## cubic zinc-blende ZnO with 4.17% of the cations substituted by Cd, fully relaxed, single Zn46Cd2O48 SQS
DFT-LDA results
remark: not checked against measurements
a-axis length: 4.510 Å

## mitrofanovite Pt3Te4
r2SCAN meta-GGA results
remark: without dispersion, so weakly bound layers or chains may lie too far apart
a-axis length of the hexagonal cell: 4.007 Å
cell dimension c referred to hexagonal axes: 37.001 Å

## wurtzite-structure Al0.67Sc0.33N with 2.08% of its cation sites occupied by In, fully relaxed, single Al31Sc16InN48 SQS
r2SCAN meta-GGA results
remark: not checked against measurements
a-axis length: 3.272 Å
cell length c: 5.032 Å

## wurtzite AlN with Zn on 8.33% of the cation sites and Zr on 8.33% of the cation sites, stress-free, one quasi-random Al40Zn4Zr4N48 cell
DFT (PBEsol) results
remark: not checked against measurements
a-axis length: 3.171 Å
cell length c: 5.015 Å

## TiO2:Pb (rutile, 2 Pb_Ti + 2 V_O in 8 f.u.), lowest-energy configuration in the search, zero-stress geometry, symmetry Cm, a ≤ b along the parent rutile axes
DFT (PBEsol) results
remark: not checked against measurements; the rutile cell is probably only metastable; the rutile cell is partly reconstructed
unit-cell dimension a: 4.636 Å
lattice constant b: 4.636 Å
unit-cell dimension c: 3.042 Å
volume per formula unit: 32.64 Å³
greatest deviation of any interaxial angle from 90°: 3.1 degrees

## rutile TiO2, (111) film strained 50% of the way to the lattice of RhO2, space group C2/m, the ideal rutile cell's axes a ≤ b
r2SCAN+rVV10 results
remark: not checked against measurements; its symmetry isn't settled
unit-cell dimension a: 4.558 Å
lattice constant b: 4.558 Å
unit-cell dimension c: 2.965 Å
volume per formula unit: 30.79 Å³
greatest deviation of any interaxial angle from 90°: 0.7 degrees

## Ruddlesden-Popper-type Sr2TiO4 with calcium substituting for 2 of the strontium atoms in 4 formula units, lowest arrangement found, stress-free, space group Cm, the ideal Ruddlesden-Popper cell's axes a ≤ b
DFT (PBEsol) results
remark: not checked against measurements; its symmetry isn't settled
unit-cell dimension a: 3.867 Å
lattice constant b: 3.870 Å
unit-cell dimension c: 12.281 Å
volume per formula unit: 91.90 Å³
mean octahedron–anion–octahedron bond angle: 174.6 degrees

## wurtzite-structure ZnO with 16.7% of its cation sites occupied by Cd, fully relaxed, single Zn40Cd8O48 SQS
DFT (PBEsol) results
remark: not checked against measurements
a-axis length: 3.289 Å
cell length c: 5.289 Å

## h-BN-like AlN with 33.3% In substitution on the cation sublattice, layers constrained to be planar, εxx = εyy = -2% referred to the wurtzite phase's (0001) plane, one SQS realization, Al32In16N48
r2SCAN meta-GGA results
remark: not checked against measurements
a-axis length: 3.182 Å
cell length c: 5.412 Å

## Sr/Si co-substituted wurtzite GaN with cation-site fractions of 4.17% Sr and 4.17% Si, fully relaxed, single Ga44Sr2Si2N48 SQS
r2SCAN+rVV10 results
remark: not checked against measurements
a-axis length: 3.196 Å
cell length c: 5.205 Å

## wurtzite GaN with Ca on 8.33% of the cation sites and Ti on 8.33% of the cation sites, (0001) film at +2% biaxial strain, one quasi-random Ga40Ca4Ti4N48 cell
DFT-LDA results
remark: not checked against measurements
a-axis length: 3.276 Å
cell length c: 5.087 Å

## nonpolar layered hexagonal Al0.75Sc0.25N with its layers held flat and hafnium substituting for 8.33% of the cations and carbon for 8.33% of the anions, fully relaxed, single Al32Sc12Hf4C4N44 SQS
DFT-LDA results
remark: not checked against measurements
a-axis length: 3.417 Å
cell length c: 4.287 Å

## wurtzite GaN with Mg on 25% of the cation sites and Nb on 12.5% of the cation sites, stress-free, one quasi-random Ga30Mg12Nb6N48 cell
r2SCAN+rVV10 results
remark: not checked against measurements
a-axis length: 3.260 Å
cell length c: 5.215 Å

## rutile TiO2 with 1 Sc for Ti and 1 F for O in 8 formula units, lowest arrangement found, stress-free, space group Imm2, the ideal rutile cell's axes a ≤ b
r2SCAN+rVV10 results
remark: not checked against measurements
unit-cell dimension a: 4.612 Å
lattice constant b: 4.612 Å
unit-cell dimension c: 2.993 Å
volume per formula unit: 31.83 Å³
greatest deviation of any interaxial angle from 90°: 1.3 degrees

## δ-AuSn (space group P6_3/mmc, hexagonal)
DFT (PBEsol) results
unit cell dimension a: 4.333 Å
cell length c: 5.552 Å
measured: a = 4.35, c = 5.55 Å (NiAs type (B8))

## La-substituted wurtzite AlN (25% of all cation sites) with neighboring c-plane cation layers filled one by one, no external stress, supercell composition Al36La12N48
HSE06 hybrid DFT results
remark: not checked against measurements
a-axis length: 3.273 Å
cell length c: 5.452 Å

## rocksalt-structured AlN with 12.5% of its cation sites taken by Ca and 12.5% by Hf, fully relaxed, single Al36Ca6Hf6N48 SQS
DFT-LDA results
remark: not checked against measurements
a-axis length: 4.204 Å

## layered hexagonal (held flat) AlN with Be on 2.08% of the cation sites and O on 2.08% of the anion sites, stress-free, one quasi-random Al47BeN47O cell
DFT (PBEsol) results
remark: not checked against measurements
a-axis length: 3.297 Å
cell length c: 4.136 Å

## rock salt GaN with Zn on 25% of the cation sites and Zr on 25% of the cation sites, stress-free, one quasi-random Ga24Zn12Zr12N48 cell
DFT (PBEsol) results
remark: not checked against measurements
a-axis length: 4.363 Å

## wurtzite-structure ZnO with 8.33% of its cation sites occupied by Be, (0001)-oriented film at -1% biaxial strain, single Zn44Be4O48 special quasirandom structure
DFT-LDA results
remark: not checked against measurements
a-axis length: 3.110 Å
cell length c: 5.131 Å

## Zn/Zr co-substituted wurtzite Al0.75Sc0.25N with cation-site fractions of 4.17% Zn and 4.17% Zr, fully relaxed, single Al32Sc12Zr2Zn2N48 SQS
r2SCAN+rVV10 results
remark: not checked against measurements
a-axis length: 3.250 Å
cell length c: 5.014 Å

## Ba-substituted perovskite SrTiO3 (4 Ba on Sr sites per 8 formula units), one quasi-random cell, (111) film at +2% biaxial strain, space group Cc, pseudocubic axes a ≤ b ≤ c
r2SCAN+rVV10 results
remark: not checked against measurements; for one orientation of the dopants
unit-cell dimension a: 3.989 Å
lattice constant b: 3.996 Å
unit-cell dimension c: 3.996 Å
volume per formula unit: 63.65 Å³
mean octahedron–anion–octahedron bond angle: 171.6 degrees
greatest deviation of any interaxial angle from 90°: 1.1 degrees

## CaAu2 (space group Imma, orthorhombic), lattice constants ordered as a < b < c
r2SCAN meta-GGA results
unit cell dimension a: 4.597 Å
lattice constant b: 7.079 Å
cell length c: 8.245 Å
measured: a = 4.6, b = 7.085, c = 8.055 Å (diffraction, on the paper's own axes)

## polar orthorhombic (Pca21) ZrO2 with Ce on 6.25% of the cation sites, (001) film at +3% biaxial strain, one quasi-random Zr30Ce2O64 cell
r2SCAN meta-GGA results
remark: not checked against measurements
a-axis length: 5.464 Å
b: 5.251 Å
cell length c: 5.047 Å